DFT results

Bi4HgZnRb4Cs4 [C2/m] by DD-RSH-CAM -> computed Eg^dir 1.362 eV
Ru5Mo [Cmmm] by WC -> density of states within about 0.2 eV of the Fermi energy 1.113 states/eV per atom
ordered Ta0.5Nb0.5Co2 [P-3m1] by r²SCAN+rVV10 -> magnetization M 1.2 μB/atom
Heusler Co2MnGe, under biaxial strain of +1.6% in the (001) plane by DFT-r2SCAN -> ρ_calc 8.734 g/cm^3, mean distance to the closest neighbouring atom 2.475 angstrom, shortest Ge nearest-neighbour distance 2.475 angstrom, longest center-to-vertex distance in the Ge coordination polyhedron 2.475 angstrom, strain component in the direction normal to (001) -1.664 %
Cr3Hf2Ta3C8 [P2/m], +1.5% uniaxial strain along [001] by DFT-PBEsol -> longest center-to-vertex distance in the Ta coordination polyhedron 2.215 angstrom, mean lateral strain ε_lat -0.367 %
RuAuF6 [R-3] by TM (remark: doubtful: it includes the strain energy of another functional's geometry) -> E_f -1.4 eV atom⁻¹
C10H12N2 [P21/c], at 1 GPa by r²SCAN+rVV10 -> atomic volume 8 Å3/atom; vs experiment: C10H12N2 (P21/c) at ambient pressure: volume = 9.28 Å³/atom (298 K, diffraction)
CuZr3 [Pm-3m] by PET-OMat-S (machine-learned potential) -> atomic volume 20 Å3/atom
ZrTi2BaO6 [P4/mmm] by PBEsol+DMFT -> largest long-lived d-shell local moment in the paramagnetic state 0.127 μ_B, maximum equal-time d-shell moment 1.208 μ_B, quasi-particle mass in units of the bare band mass 1.110
Zr2Si [P-62m] by DFT (LDA) (remark: doubtful: it includes the strain energy of another functional's geometry) -> E_f -0.8 eV atom⁻¹; vs experiment: Zr2Si (CuAl2 type, I4/mcm): formation enthalpy = -50 kcal/mol (298 K)
CO2 [P42/mnm], at p = 2 GPa by DFT (LDA) (remark: without LO-TO splitting) -> highest-frequency Γ mode without LO–TO splitting 2443 cm-1; vs experiment: CO2 (alpha-CO2 (cubic), Pa-3): highest zone-centre phonon = 2344 cm⁻¹ (film, 65 K, infrared transmission spectroscopy)
Co5MoSi4 [P4/mmm], at the lattice parameters of MoRu5Si4 by DFT-PBEsol -> mean distance to the closest neighbouring atom 2.473 angstrom, average Co-site bond length (first coordination sphere) 2.617 angstrom
MoNbTi2Si4 [Pmmm] by DFT-PBEsol -> E_f -0.5 eV atom⁻¹
Cu3Ag7 [C2/m] by DFT-r2SCAN -> E_f 0.1 eV atom⁻¹
NpNa5O6 [C2/m], under biaxial strain of +2.25% in the (100) plane by DD-RSH-CAM -> computed band-gap energy 5.6 eV
Th2NAsO [Cm] by DFT (LDA) (remark: doubtful: it includes the strain energy of another functional's geometry) -> E_f -2.5 eV atom⁻¹
PtN2O2 [R-3m] by HSE06+D3(BJ) -> strong-absorption onset (α = 10 μm⁻¹) 3.913 eV, reflectance R at λ = 589 nm 14.47 %, refractive index at 589 nm 2.228, optical constant k at λ = 589 nm 0.000, refractive index at 193 nm 1.651, optical constant k at λ = 193 nm 1.573
orthorhombic Cu3Ge by SCAN -> reflectance R at λ = 589 nm 51.31 %, refractive index at 589 nm 2.938, optical constant k at λ = 589 nm 2.938, refractive index at 193 nm 1.476, optical constant k at λ = 193 nm 2.087
SnTi2 [P63/mmc], under biaxial strain of -2.4% in the (10-10) plane by DFT (LDA) -> atomic volume 17 Å3/atom; vs experiment: unstrained SnTi2 (P63/mmc): volume = 17.81 Å³/atom (diffraction)
Hf2CrAg [P4/mmm] by MACE-MPA-0 (machine-learned potential) -> modulus of rigidity (Hill average) 38.60 GPa, modulus of elasticity (Hill average) 103.0 GPa, elastic tensor component C11 171.9 GPa, elastic tensor component C12 52.23 GPa, elastic tensor component C13 89.89 GPa, elastic tensor component C33 123.0 GPa
PtZrSSe3 [Pm] by HSE06+D3 -> atomic volume 23 Å3/atom
TaRu [P4/mmm] by DFT-PBEsol -> atomic volume 16 Å3/atom; vs experiment: volume = 15.79 Å³/atom (diffraction)
Hg6S4SeTe [P3m1] by DFT-r2SCAN -> atomic volume 28 Å3/atom
AgW6Se8 [R-3], at the lattice parameters of Cr6AgSe8 by DFT-PBEsol -> density of states within about 0.4 eV of the Fermi energy 0.462 states/eV per atom, modulus of rigidity (Hill average) 44.64 GPa, modulus of elasticity (Hill average) 123.6 GPa, elastic tensor component C11 216.3 GPa, elastic tensor component C12 124.4 GPa, elastic tensor component C13 152.2 GPa